Simulation summary

Compound & Space group & System & Functional & Result & experimental value \\
\hline
Zn$_{3}$HgMg$_{2}$S$_{6}$ & P3m1 & - & r²SCAN & lattice constant a 3.925 Å; lattice constant c 19.43 Å; density 4.086 g/cm³; mean distance to the nearest neighbour 2.378 Å & - \\
Al$_{2}$GaScN$_{4}$ & Pm & -1% biaxial strain in the (100) plane & r²SCAN & lattice constant a 5.124 Å; lattice constant b 3.191 Å; lattice constant c 5.608 Å; density 4.069 g/cm³; mean distance to the nearest neighbour 1.907 Å; shortest distance from N to its first shell of neighbours 1.841 Å & - \\
CrRbTe$_{2}$ & R3m & - & HSE06 & lattice constant a 4.166 Å; lattice constant c 24.87 Å; density 5.233 g/cm³; mean distance to the nearest neighbour 3.001 Å; mean distance from Te to its 3 nearest neighbours 2.798 Å & - \\
CuPdLa$_{2}$Ge$_{2}$ & P-6m2 & - & r²SCAN & lattice constant a 4.313 Å; lattice constant c 8.452 Å; density 7.234 g/cm³; mean distance to the nearest neighbour 2.747 Å; shortest distance from La to its first shell of neighbours 3.262 Å; longest distance from La to its first shell of neighbours 3.269 Å & - \\
CuAlTe2 & I-42d & at 0.5 GPa & PBEsol & lattice constant a 5.981 Å; lattice constant c 11.91 Å; density 5.388 g/cm³; mean distance to the nearest neighbour 2.565 Å; shortest distance from Te to its first shell of neighbours 2.544 Å; longest distance from Te to its first shell of neighbours 2.631 Å & CuAlTe2 (chalcopyrite, I-42d) at ambient pressure: a = 5.976, c = 11.8 Å (298 K), density = 5.5 g/cm³ \\
Al$_{2}$AgNaS$_{4}$ & I-4 & -1% biaxial strain in the (001) plane & HSE06 & lattice constant a 5.891 Å; lattice constant c 10.15 Å; density 2.950 g/cm³; mean distance to the nearest neighbour 2.353 Å; shortest distance from Na to its first shell of neighbours 2.689 Å; longest distance from Na to its first shell of neighbours 2.689 Å & - \\
PtLaSbO$_{6}$ & P312 & -1.6% biaxial strain in the (0001) plane & r²SCAN & lattice constant a 5.189 Å; lattice constant c 5.319 Å; density 7.386 g/cm³; mean distance to the nearest neighbour 2.041 Å; shortest distance from O to its first shell of neighbours 1.989 Å; longest distance from O to its first shell of neighbours 2.007 Å & - \\
Sr$_{4}$Ba$_{3}$O$_{7}$ & Immm & - & r²SCAN & lattice constant a 3.763 Å; lattice constant b 5.337 Å; lattice constant c 26.47 Å; density 5.465 g/cm³; mean distance to the nearest neighbour 2.609 Å; shortest distance from Sr to its first shell of neighbours 2.515 Å & - \\
Bi$_{2}$PdCaO$_{6}$ & R3 & - & PBEsol & lattice constant a 5.763 Å; lattice constant c 14.43 Å; density 7.929 g/cm³; mean distance to the nearest neighbour 2.093 Å & - \\
Ga$_{2}$Na$_{2}$SeTe$_{3}$ & C2 & - & r²SCAN & lattice constant a 12.21 Å; lattice constant b 7.087 Å; lattice constant c 6.959 Å; density 4.226 g/cm³; mean distance to the nearest neighbour 2.615 Å; β of the conventional cell 122.4 ° & - \\
SnSi$_{7}$ & P3m1 & +2.4% biaxial strain in the (0001) plane & r²SCAN & lattice constant a 4.020 Å; lattice constant c 12.96 Å; density 2.888 g/cm³; mean distance to the nearest neighbour 2.402 Å; shortest distance from Sn to its first shell of neighbours 2.527 Å; longest distance from Sn to its first shell of neighbours 2.607 Å & - \\
WZnN$_{2}$ & P6$_{3}$/mmc & - & r²SCAN & lattice constant a 2.910 Å; lattice constant c 10.79 Å; density 11.63 g/cm³; mean distance to the nearest neighbour 2.140 Å & - \\
CuPb2As3 & Cc & +3% biaxial strain in the (010) plane & r²SCAN & lattice constant a 7.638 Å; lattice constant b 12.50 Å; lattice constant c 7.611 Å; density 6.839 g/cm³; mean distance to the nearest neighbour 2.520 Å; shortest distance from As to its first shell of neighbours 2.386 Å & - \\
Cs$_{2}$SiS$_{3}$ & C2/m & -0.75% uniaxial strain along [010] & r²SCAN & lattice constant a 13.81 Å; lattice constant b 7.157 Å; lattice constant c 10.02 Å; density 3.213 g/cm³; mean distance to the nearest neighbour 2.573 Å; shortest distance from Cs to its first shell of neighbours 3.480 Å & - \\
Ag$_{3}$Pd$_{2}$Mg$_{3}$ & P-62m & - & r²SCAN & lattice constant a 7.294 Å; lattice constant c 2.977 Å; density 7.378 g/cm³; mean distance to the nearest neighbour 2.750 Å & - \\
Hf$_{2}$SrBaO$_{6}$ & R3 & at 10 GPa & r²SCAN & lattice constant a 5.594 Å; lattice constant c 15.83 Å; density 7.874 g/cm³; mean distance to the nearest neighbour 2.114 Å; shortest distance from O to its first shell of neighbours 2.016 Å; longest distance from O to its first shell of neighbours 2.127 Å & - \\
scheelite zirconium orthogermanate & - & at 15 GPa & PBEsol & lattice constant a 4.787 Å; lattice constant c 10.27 Å; density 6.430 g/cm³; mean distance to the nearest neighbour 1.815 Å; shortest distance from Zr to its first shell of neighbours 2.108 Å; longest distance from Zr to its first shell of neighbours 2.199 Å & ZrGeO4 (scheelite type, I41/a) at ambient pressure: a = 4.87, c = 10.57 Å \\
Sc4Al3N7 & R3m & - & PBEsol & lattice constant a 3.045 Å; lattice constant c 51.97 Å; density 4.283 g/cm³; mean distance to the nearest neighbour 2.134 Å & - \\
BaLiOH & P4/nmm & - & r²SCAN & lattice constant a 3.901 Å; lattice constant c 7.676 Å; density 4.586 g/cm³; mean distance to the nearest neighbour 2.112 Å & - \\
Ge$_{3}$Si$_{6}$C & Cm & -1.5% uniaxial strain along [001] & r²SCAN & lattice constant a 12.45 Å; lattice constant b 3.766 Å; lattice constant c 9.083 Å; density 3.555 g/cm³; mean distance to the nearest neighbour 2.211 Å; shortest distance from C to its first shell of neighbours 1.999 Å & - \\
lead niobate & C2/m & -3% biaxial strain in the (001) plane & HSE06 & lattice constant a 9.708 Å; lattice constant b 3.738 Å; lattice constant c 7.697 Å; density 6.265 g/cm³; mean distance to the nearest neighbour 1.923 Å; shortest distance from Pb to its first shell of neighbours 2.533 Å & unstrained PbNb2O6 (phase not stated): density = 6.6 g/cm³ (298 K) \\
rutile germanium oxide & - & - & r²SCAN & lattice constant a 4.414 Å; lattice constant c 2.878 Å; density 6.197 g/cm³; mean distance to the nearest neighbour 1.881 Å; shortest distance from O to its first shell of neighbours 1.881 Å; longest distance from O to its first shell of neighbours 1.909 Å & a = 4.396 Å (298 K, X-ray powder diffraction), density = 6.28 g/cm³ (rutile, 298 K) \\
In$_{4}$NAs$_{3}$ & Amm2 & -1.5% biaxial strain in the (001) plane & r²SCAN & lattice constant a 4.046 Å; lattice constant b 8.158 Å; lattice constant c 11.89 Å; density 5.909 g/cm³; mean distance to the nearest neighbour 2.404 Å; shortest distance from As to its first shell of neighbours 2.546 Å & - \\
Ag$_{4}$ScY & Cmmm & - & r²SCAN & lattice constant a 5.141 Å; lattice constant b 9.063 Å; lattice constant c 5.127 Å; density 7.860 g/cm³; mean distance to the nearest neighbour 2.948 Å & - \\